DFT results

Co3Ga (Pm-3m) was studied in DFT-r2SCAN, where its density equals 8.83 g/cm³, its energy above competing phases equals 104 meV/atom, its cohesive energy equals 4.25 eV/atom and its states at Fermi level equals 1.12 per eV per atom.
Within DFT-HSE06, ZrO2 (Pnma) is found to have a calculated least direct gap of 5.77 eV. Measurements on ZrO2 (monoclinic, P21/c) find a smallest direct gap of 5.3 eV (electron energy loss spectroscopy).
bismuth orthoborate (P6322) was studied in r2SCAN+rVV10, where its net moment equals 0.00 μB per atom.
Within r2SCAN+U+rVV10, V2O3(OH) (Pm) is found to have a density of 4.44 g/cm³ and a states at Fermi level of 0.083 per eV per atom.
OsTeSe (Pmn21) was studied in DFT-r2SCAN, where its bulk modulus equals 140 GPa.
Within DFT-r2SCAN, Th2AuAl3 (P6/mmm) is found to have a volume of 23.5 Å³ per atom.
ScH2 (Cmce) was studied in DFT-PBE, where its volume equals 8.9 Å³ per atom. As measured, ScH2 (Fm-3m) has a volume of 9.12 Å³/atom (diffraction).
Within DFT-r2SCAN, PdOsCl6 (R3) is found to have a largest atomic moment of 1.10 μB and a magnetisation of 0.00 T.
Within DFT-r2SCAN, CsKSn2 (C2/c) is found to have a net moment of 0.00 μB per atom.
RbAl2F7 (P2/c) was studied in DFT-r2SCAN, where its density equals 3.58 g/cm³, its energy above competing phases equals 4 meV/atom and its cohesive energy equals 5.14 eV/atom.
Within DFT-HSE06, K2NaSbS3 (Cc) is found to have a calculated band gap of 3.45 eV.
Within DFT-r2SCAN, Mn3Fe5As4 (P4mm) is found to have an energy of formation of -0.23 eV per atom.
Within DFT-r2SCAN, Gd2YH4 (I4/mmm) is found to have a largest atomic moment of 7.06 μB, a magnetisation of 1.75 T, a size of the spin polarisation at Fermi level of 7 % and a lead of parallel spins over the best other order of 19 meV per magnetic atom.
CeCo5P3 (P4/mmm) was studied in DFT-r2SCAN, where its net moment equals 0.68 μB per atom.
Na2Ca(OH)2S·6H2O (P4mm) was studied in r2SCAN+rVV10, where its volume equals 8.9 Å³ per atom.
CaMg4SnSb2 (R-3m) was studied in vdW-DF-cx, where its energy of formation equals -0.55 eV per atom.